First-principles data

At the GGA-PBEsol level, Cd4TiCaSb4 (P2/m) shows a Ti-site bond length averaged over the 8 nearest neighbours of 3.041 Å.
In the lab, MoSSe (P3m1) shows a band gap of 1.96 eV (film, 1 layer, 13 K, scanning tunnelling spectroscopy). According to GW (G0W0 from LDA), MoSSe (P-6m2) (remark: doubtful) has a calculated electronic band gap of 0.34 eV.
According to r2SCAN meta-GGA, MgFBr (P6_3/mmc) (+1.2% [1-100] uniaxial strain) has a ⟨ε⊥⟩ of -0.558 %.
At the PET-OMat-S+D3(BJ) (machine-learned potential) level, BaCaZr2O6 (Imm2) (+3% shear strain between [001] and [010]) shows an E_strain of 3.204 meV atom⁻¹ and a shear component of the stress tensor of 2.429 GPa.
According to GFN1-xTB (tight binding), wurtzite AlP (P6_3mc) ([11-20], [0001] shear strain component = +1.12%) has an E_strain of 0.261 meV atom⁻¹ and a shear component of the stress tensor of 0.345 GPa.
According to PW91, Ba2YTi3O8 (P4/mmm) has a V/N of 13.1 Å3/atom.
According to GGA-PBEsol, marcasite-type OsP2 ([100] axis strained by +2%, remaining dimensions unchanged) (remark: doubtful) has a mean high-frequency relative permittivity of 18.25 and a long-wavelength index of refraction (isotropic average) of 4.272.
At the GGA-PBEsol level, beta-MnNi shows a DOS within ~0.2 eV of EF of 0.775 states/eV per atom, a mean carrier speed at the Fermi energy of 3.334 10⁵ m/s, a spin polarization around the Fermi energy of -64.74 %, a largest local magnetic moment (spin contribution) of 3.429 μ_B, a direction-averaged Drude plasma frequency of 5.589 eV and a (ρλ)_avg over directions of 7.666 10⁻¹⁶ Ω m².